Computed values

Formula  Symmetry  System  experimental value  Functional  Atomic volume [A^3/atom]
BaSeI  Immm  -  -  PET-MAD-S 1.6 (machine-learned potential)  42
Ta5Si  R-3m  -  -  GGA-PBEsol  17
MoP$_{2}$  C2/m  at 12 GPa  -  SCAN+rVV10  14
WMgO$_{4}$  I4$_{1}$/a  -  WMgO4 (P2/c): volume 10.98 Å³/atom (diffraction)  PET-OMat-S (machine-learned potential)  11
Hf$_{3}$S$_{2}$Se$_{2}$Te$_{2}$  P3m1  (0001) biaxial strain, ε = -0.75%  -  HSE06+D3(BJ)  24
Be$_{4}$Na$_{4}$As$_{3}$P  Imm2  -  -  GGA-PBEsol  18
C15 V$_{2}$Ta  -  (111) biaxial strain, ε = +0.8%  unstrained V2Ta (Fd-3m): volume 15.29 Å³/atom (diffraction)  r2SCAN+D3(BJ)-ATM  15
ZnMg$_{3}$S$_{3}$Te  Pm  -  -  GGA-PBEsol  24